DFT results

Within r²SCAN, orthorhombic PdSi is found to have a calculated band gap Eg of 0.00 eV. In the lab, it shows a band gap of 0 eV (B31, a metal, no gap).

H₂TeNF₅ (P2₁, no. 4) was studied in r2SCAN+D3(BJ), where its unit-cell parameter a equals 5.085 Å, its unit-cell parameter b equals 8.734 Å, its c equals 5.102 Å, its density equals 3.780 g/cm3, its average nearest-neighbor distance ⟨dNN⟩ equals 1.580 Å and its lattice parameter β (conventional cell) equals 112.3 °. In the lab, it shows a = 5.163, b = 9.083, c = 5.262 Å (single crystal, 160 K, single-crystal X-ray diffraction, on the paper's own axes).

Ba₄SrMgN₂Bi₂ (Cmmm, no. 65) was studied in SevenNet-0 (machine-learned potential), where its lowest ω_opt(Γ) (< 0 if imaginary) equals 27.96 1/cm.

Within HSE06, V₄Mn (I4/m, no. 87) is found to have a mean atomic volume of 12.4 Å3/atom.

Within HSE06+D3, BiN₂F₅ (Immm, no. 71) (+3% biaxial strain parallel to (100), zero out-of-plane strain) is found to have an average nearest-neighbor distance ⟨dNN⟩ of 1.766 Å, a distance from bismuth to the closest atom in its first coordination shell of 1.958 Å and a maximum first-shell Bi–neighbour separation r_max of 2.136 Å.

Ba₂HfSe₄ (P2₁/m, no. 11) was studied in r²SCAN, where its calculated minimum vertical band gap equals 2.542 eV.

YPt₂B₂C (I4/mmm, no. 139) (uniaxial strain ε = +1% along [001]) was studied in PBEsol, where its mean atomic volume equals 12.7 Å3/atom.

SrPbCu₄O₆ (C2/m, no. 12) (-4.5% [100] uniaxial strain, lateral dimensions fixed) was studied in GAM, where its strain energy equals 22.73 meV/atom and its applied uniaxial stress (σ > 0 for tension) equals -11.52 GPa.

Mg₂TiAu₂Ga₂ (R3̄m, no. 166) was studied in PET-MAD-S 1.6 (machine-learned potential), where its bulk modulus B0 equals 99 GPa.

Mn₂Co₃Al (P3̄m1, no. 164) was studied in MACE-MPA-0 (machine-learned potential), where its Hill-averaged shear modulus GH equals 103.1 GPa, its isotropic Young's modulus in the Voigt–Reuss–Hill (VRH) scheme equals 258.4 GPa, its elastic stiffness c11 equals 343.2 GPa, its elastic stiffness c12 equals 107.1 GPa, its elastic stiffness c13 equals 77.96 GPa and its elastic stiffness c33 equals 357.3 GPa.

Sr₂SnSb₂ (Cmc2₁, no. 36) was studied in MACE-MPA-0 (machine-learned potential), where its lowest ω_opt(Γ) (< 0 if imaginary) equals 38.81 1/cm.

Within HSE06, Ag₆ZnGa (P4/mmm, no. 123) is found to have an electronic DOS in a window of about ±0.2 eV centered on the Fermi energy of 0.288 states/eV per atom.

Within PBEsol, Nb₃Si₅C₈ (P3m1, no. 156) (8 GPa) is found to have an electronic DOS in a window of about ±0.4 eV centered on the Fermi energy of 0.350 states/eV per atom.

Within PBEsol, Sc4CGa2 (I4/mmm) (on the lattice of Y4CGa2) (remark: doubtful: the average over energy may be far from the value at the Fermi level itself, and can even change the other way) is found to have an electronic DOS in a window of about ±0.2 eV centered on the Fermi energy of 0.312 states/eV per atom.

Within LDA, MnFe₃Al₄ (P4/mmm, no. 123) is found to have a bulk modulus B0 of 194 GPa.

Zr2Ta3NbN2 (P4mm) was studied in HSE06, where its calculated band gap Eg equals 0.00 eV.

Os4Ni5 (I4/mmm) was studied in r²SCAN, where its density equals 15.97 g/cm3, its average nearest-neighbor distance ⟨dNN⟩ equals 2.553 Å, its unit-cell parameter a equals 7.692 Å, its c equals 3.705 Å and its mean bond length between the Ni site and its 12 nearest neighbours equals 2.579 Å.

Within HSE06, FeCo₆Ga₃ (P2₁/m, no. 11) (uniaxial strain ε = +3% along [100]) is found to have a calculated band gap Eg of 0.00 eV.

Within MS1, Hf₂Co₃NiSi₄ (C222, no. 21) (remark: doubtful: it includes the strain energy of another functional's geometry) is found to have a formation energy from the elements of -0.66 eV atom⁻¹.

RbMgCrCl6 (P312) was studied in PET-OMat-S (machine-learned potential), where its formation energy from the elements equals -1.77 eV atom⁻¹.

Within r²SCAN, USb (P6₃/mmc, no. 194) (initial structure: wurtzite) is found to have a formation energy from the elements of -0.39 eV atom⁻¹. Measurements on USb (Fm-3m) find a formation enthalpy of -138.1 kJ/mol (298.15 K, National Bureau of Standards selected thermochemical value).

Rb₂ZnGeSe₄ (P4/nbm, no. 125) was studied in PBEsol, where its formation energy from the elements equals -0.78 eV atom⁻¹.

Within r²SCAN, PdCu2Ag (P4/mmm) is found to have a mean atomic volume of 13.8 Å3/atom.

Na₂ZnTiTe₄ (I4̄, no. 82) was studied in r²SCAN, where its mean atomic volume equals 35.0 Å3/atom.